Task: estimate the LAK on r²SCAN geometries result for an O vacancy (charge +1; the missing O was bonded to 1 In, 1 Ga and 1 Zn; nearest metals Ga at 1.7 Å, In at 1.9 Å, Zn at 2.0 Å, Ga at 3.2 Å and Zn at 3.5 Å) in amorphous In-Ga-Zn oxide (In:Ga:Zn = 2:1:1) (remark: not checked against measurements; a learned potential made the glass; this form is never the stable one in HSE06).
Answer: standard deviation of the full EPR spectrum due to In, Ga and H hyperfine splittings 207.8 mT, root-mean-square width of the entire electron spin resonance spectrum arising from indium, gallium and hydrogen hyperfine interactions (neglecting the nucleus that broadens it most) 32.6 mT and participation ratio P of the spin distribution (~170-atom cell, whole cell = 1) 0.054

Q: What does hybrid DFT (HSE06) give for a bismuth dopant on a hafnium site (Bi(Hf)) in monoclinic HfO2 (net spin 1 μB at charge 0 and 0 μB at charge -1) (remark: one charge is never the lowest (negative U); such values missed their lab check)?
A: The emission linewidth at 0 K for electron capture by the 0 charge state is 0.59 eV.

Q: What does hybrid DFT (HSE06) give for oxygen at an interstitial site (O(i)) in 3C-SiC (neutral) (remark: from a small supercell, whose images affect the defect strongly)?
A: The distance between O and its nearest C neighbour is 1.40 Å, the distance between O and its nearest Si neighbour is 1.59 Å, the O–Si distance to the 2nd nearest Si atom is 1.99 Å and the O–C distance (2nd to 3rd nearest C atoms) is 2.47 Å.

Q: What does DFT (r2SCAN) give for interstitial H in amorphous In-Ga-Zn oxide (In:Ga:Zn = 1:3:6) (charge +1, as a hydroxyl whose O is bonded to Zn at 1.96 Å, In at 2.03 Å, with the next O 1.68 Å from H) (remark: a learned potential made the glass; this method's wavenumbers just missed their lab check)?
A: The harmonic O–H stretch wavenumber is 3130 cm^-1, the O–H bond length is 0.993 Å and the Bader charge of H is 0.64 e.

Q: What does B2GP-PLYP-D3(BJ)//ωB97X-D3(BJ) give for gaseous ScF2 (name: scandium difluoride) (remark: this method's mean absolute error is over its lab check's limit)?
A: The ionization energy (adiabatic) is 7.05 eV.

Q: What does DFT (r2SCAN) give for the metal with the most spin at an O vacancy (charge +1) in a-In–Ga–Zn–O with cation ratio In:Ga:Zn = 2:1:3 (remark: not checked against measurements; a learned potential made the glass; this method's Ga and In couplings were 30 to 70% too small in two measured radicals; the isotropic part lacks core polarization; such forms are almost never the stable ones; some sites may ionize in a larger cell)?
A: The isotropic ⁶⁹Ga hyperfine coupling (mean over 6 sites where that is Ga) is 1283 MHz, the isotropic ⁶⁹Ga hyperfine coupling (lowest of 6 sites where that is Ga) is 833 MHz, the isotropic ⁶⁹Ga hyperfine coupling (highest of 6 sites where that is Ga) is 1983 MHz and the scatter (1σ) of the isotropic ⁶⁹Ga hyperfine coupling (over 6 sites where that is Ga) is 451 MHz.

Q: What does RPBE give for hexagonal LuRu3B2 (P6/mmm, #191) (remark: the lattice has imaginary phonons at 295 K in one or more functionals)?
A: The lattice constant a is 5.5047 Å and the lattice parameter c is 3.0341 Å.
When it is measured, a = 5.448, c = 3.014 Å (powder X-ray diffraction).

Task: estimate the ωB97M-V//ωB97X-D3(BJ) result for gaseous PtOCl2 (name: dichlorooxoplatinum) (remark: not checked against measurements).
Answer: E(neutral) − E(anion) at the anion's equilibrium geometry 4.16 eV